Simulation summary

At the PBEsol level, La<sub>4</sub>Rh<sub>4</sub>InGa (space group C2/m, monoclinic) (remark: doubtful: the cell and its end members may not have kept one structure) shows a ΔH<sub>mix</sub> relative to La<sub>2</sub>Rh<sub>2</sub>Ga (Cmce) and La<sub>2</sub>Rh<sub>2</sub>In (Cmce) of -0.214 meV atom⁻¹.

According to HSE06, Yb<sub>2</sub>O<sub>2</sub>Se (space group P-3m1, trigonal) has a mean atomic volume of 16 A^3/atom. Experiment gives Yb2O2Se (P-3m1) a volume of 16.41 Å³/atom (diffraction).

At the PBEsol level, Ga at the Pt position in MnCo<sub>3</sub>PtNi<sub>3</sub> (space group Pmm2, orthorhombic) (1 in 4) shows a ΔE<sub>sub</sub> of -0.8 eV.

At the r2SCAN level, Te substituting for Sb in In2Al2As3Sb (space group P3m1) (1 in 4) shows a computed largest energy gap near the Fermi level of 0.677 eV and a computed energy gap between occupied and unoccupied states of 0.000 eV.

At the PBEsol level, Ru₂CeP₂ (space group I4/mmm, no. 139) shows an enthalpy of formation of -1.1 eV per atom.

According to r2SCAN, SrMnZrN<sub>3</sub> (space group P2<sub>1</sub>/m, monoclinic) has a magnetization M of 0.4 μB per atom.

According to PBEsol, a neutral Li interstitial defect in Cd<sub>2</sub>Zn<sub>4</sub>S<sub>5</sub>Se (space group Cm, monoclinic) (36-atom cell, from the pure elements) has an energy of formation of -0.1 eV.

According to rev-vdW-DF2, a neutral W self-interstitial in WTi<sub>2</sub>SnS<sub>8</sub> (space group C2/m, monoclinic) (36-atom cell) has a density of states within about 0.4 eV of the Fermi energy of 0.344 states/eV per atom.